DFT results

Within r2SCAN, LiF (space group #166) is found to have a density of 2.70 g/cm^3, an energy above the lowest-energy combination of other phases of 31 meV atom⁻¹ and a cohesive energy of 4.37 eV per atom. As measured, LiF (Fm-3m) has a density of 2.635 g/cm³ (298 K) and a cohesive energy of 852 kJ/mol (atomization energy of the solid, per formula unit). Ca2Co15Br2 (space group #147) was studied in r2SCAN, where its in-plane strain for the best simple symmetry-conserving match to the (0001) surface of hexagonal BN equals 2 %. MnAs (space group P63/mmc) was studied in r2SCAN, where its magnetization M equals 1.98 Bohr magnetons per atom. Experiment gives MnAs (hexagonal NiAs-type, P63/mmc) a saturation moment per atom of 1.725 μB (4.2 K). LiSrFeAs2 (space group #156) was studied in r2SCAN, where its formation energy equals -0.72 eV per atom.